Simulation summary

According to PBE, the (111) LaB<sub>6</sub> surface in Pm-3m has a γ<sub>surf</sub> of 1.56 J/m^2.

At the RPBE level, the (0001) surface of osmium at 10000 Pa and 90 °C shows a lowest ΔE for place exchange with the second layer of 0.00 eV, an O + H barrier height of 1.67 eV and an energy barrier for the OH + H reaction of 0.80 eV.

At the VASP (PBE) level, −1%-strained Si(111) with a 1:1:1 mixed CN/F/I termination shows a grafting energy of -0.490 eV per site, an E<sub>vac</sub> − E<sub>VBM</sub> of 6.49 eV and an electron affinity energy of 6.00 eV.

According to PBE, B2 LaTe has a calculated band gap of 0.00 eV. In the lab, LaTe (NaCl type, Fm-3m) shows a band gap of 0 eV (a metal, no gap).

At the RPA, on RPBE's structures level, the (101) surface of L10 PdZn in P4/mmm (sites: 1) shows an E<sub>ads</sub>(H) from the RPA of -0.23 eV.

At the r2SCAN level, AlWReO8 in P21/m shows a density of 5.47 g/cm^3, a decomposition energy (negative if stable) of 13 meV per atom and a cohesive energy of 6.08 eV per atom.

According to HSE (33% exact exchange) defect energies with PBEsol corrections in mass action, GaAs with Mg impurities at 10^16.6 cm⁻³, grown at 700 °C under conditions corresponding to 0.5 on a scale from anion-poor (0) to anion-rich (1) has a log10 of the p-type carrier density in 1/cm³ of 16.59.

According to r2SCAN+rVV10, the (110) TiO<sub>5</sub>S surface in C2/c has a γ<sub>surf</sub> of 0.57 J/m^2.

At the PBE bands corrected to HSE06 with PBE electron-phonon scattering, in an energy-diffusion equation level, 4H-BAs with a thickness of 20 µm and a doping density of 3.7 × 10^15 cm^-3 shows a field at which the electron impact ionization coefficient reaches 10⁴ cm⁻¹ of 1.16 MV/cm.

At the DFT code (PBE-D4) level, MOF-74(Mg) with 2 out of 6 Mg atoms replaced by Mn and Cl on the aromatic rings shows an E<sub>bind</sub>(PH<sub>3</sub>) of 74.6 kJ/mol, a density of 1.22 g/cm^3, a largest cavity diameter (LCD) of 9.97 angstrom and a D<sub>f</sub> of 8.5 angstrom.

At the r2SCAN+rVV10 level, Pt<sub>2</sub>TiSc in Fm-3m shows a mean atomic volume of 16.6 Å3/atom.

At the HSE06 level, ZnCuF<sub>3</sub> in R-3c shows a calculated E<sub>g</sub> (direct) of 2.08 eV.

At the r2SCAN level, K2CdO2 in I4/mmm shows a mean atomic volume of 21.2 Å3/atom. Experiment gives K2CdO2 (Pbcn) a volume of 19.20 Å³/atom (diffraction).

At the ΔSCF with r2SCAN level, hBN:C [C_B at (-1,0), (-1,1), (0,0), (0,1) and C_N at (-1,-1), (-1,0), (0,-1), (0,0)] shows a triplet excitation energy of 1.53 eV.

According to r2SCAN, YMgNi in P-62m has a density of 4.75 g/cm^3, a decomposition energy (negative if stable) of 33 meV per atom, a cohesive energy of 3.75 eV per atom and a N(E<sub>F</sub>) of 0.91 per eV per atom.

According to PBE, the (0001) shandite-type Tl<sub>2</sub>Ni<sub>3</sub>S<sub>2</sub> surface (non-spin-polarized) has an E<sub>vac</sub> − E<sub>F</sub> of 4.31 eV.